First-principles data

- Hf2ReAl (No. 123): r2SCAN volume 18 Å³/atom
- Mg2TiIr2 (No. 164): r2SCAN volume 18 Å³/atom
- TiTa2InB4 (Pmmm): r2SCAN volume 12 Å³/atom
- Ta3Si (P42/n): r2SCAN volume 17 Å³/atom
- V5CoSi2 (P-4m2): r2SCAN volume 12 Å³/atom
- Hf8CoSi3 (P422): r2SCAN volume 18 Å³/atom
- β-ZrSi: PBEsol volume 17 Å³/atom; vs measured: volume 17.49 Å³/atom (diffraction)
- CdTh6Te5 (P4/mmm): r²SCAN+rVV10 volume 28 Å³/atom
- Ta8CoSi3 (No. 126): r2SCAN volume 16 Å³/atom
- LiTa6C6F2 (No. 115): r2SCAN volume 11 Å³/atom
- CaMg2N2 (No. 164): r2SCAN volume 13 Å³/atom
- beta-Zn2V2O7 (No. 12): PBEsol volume 12 Å³/atom; vs measured: volume 12.71 Å³/atom (diffraction)